compound	symmetry	case	theory	remark	result	experiment
orthorhombic Ba2MgInZn2Ga4	C222	(001) plane strained biaxially by -0.5%	PBEsol	doubtful	density of electronic states g(E) within roughly 0.2 eV on either side of the Fermi level 0.419 states/eV per atom	-
tetragonal RhPd	P4/mmm	-	r2SCAN	-	density of electronic states g(E) within roughly 0.2 eV on either side of the Fermi level 1.633 states/eV per atom; Fermi-surface average of vF 3.618 10⁵ m/s; ħω_p (directional average) 7.903 eV; basal-plane Drude plasma energy ħω_p 7.894 eV; Drude plasma energy ħω_p along the c axis 7.921 eV; direction-averaged ρλ 4.120 10⁻¹⁶ Ω m²	-
tetragonal TiRh2Pd	P4/mmm	-	r2SCAN	-	volume 14.2 Å^3/atom	-
tetragonal HgCd4Se5	I-4	-	r2SCAN	-	computed energy gap 0.68 eV	-
orthorhombic Cu2SiS3	Cmc2_1	-3% biaxial strain in (001), no Poisson relaxation	HSE06	-	computed energy gap 2.35 eV	unstrained Cu2SiS3 (Cc): band gap 2.56 eV (powder)
Mn2CoGe	F-43m	+0.75% uniaxial strain along [001]	r2SCAN	-	net magnetization 2.23 μB/atom	unstrained Mn2CoGe (F-43m): saturation moment per atom 0.7475 μB (polycrystal, 5 K, SQUID)
rhombohedral Pb2Zn4S5Se	R3m	same cell size and shape as Hg2Zn4S5Se	TASK	-	computed energy gap 1.94 eV	-
trigonal LiYS2	P-3m1	-	SOGGA	-	static relative permittivity 19.1	-
tetragonal TiMo7	P4/mmm	-3% biaxial strain in (001), no Poisson relaxation	PET-OMat-S (machine-learned potential)	-	E_strained − E_unstrained 52.69 meV atom⁻¹; ⟨σ∥⟩ (tension positive) -19.25 GPa	-
cubic PbTaO3	Pm-3m	-	PET-MAD-S 1.6 (machine-learned potential)	-	isotropic aggregate VP 5.250 km/s; transverse acoustic velocity vT in polycrystalline form 2.666 km/s; elastic-constant Debye temperature TD 374.6 K	-
Cs2Ga2BiAsO	Cm	-	SevenNet-l3i5 (machine-learned potential)	-	GH 5.22 GPa; E_VRH 13.50 GPa; ω_max(Γ) of the simulation cell 492.9 cm-1; energy of mixing ΔE_mix (reference states: Cs2Ga2As2O and Cs2Ga2Bi2O, both in space group C2/m) 45.24 meV atom⁻¹; ν (Hill average) 0.294; isotropic aggregate VP 1.837 km/s	-
Cd4SSe3	Pm	+0.8% biaxial strain in the (001) plane	r2SCAN	-	volume 28.2 Å^3/atom	-
rhombohedral Ta3NbTe8	R-3m	-	r²SCAN+D3(BJ)	without LO-TO splitting	highest-frequency Γ mode without LO–TO splitting 245 cm-1	-
orthorhombic TaSi	Pnma	-1% uniaxial strain parallel to [001]	HSE06	-	computed energy gap 0.00 eV	-
orthorhombic In3GaP2As2	Amm2	+1.12% shear deformation between [100] and [010]	evGW@r²SCAN	-	computed min. direct gap 0.859 eV	-
tetragonal Ca2CuAuN	P4/mmm	-	PBEsol	without LO-TO splitting	highest-frequency Γ mode without LO–TO splitting 661 cm-1	-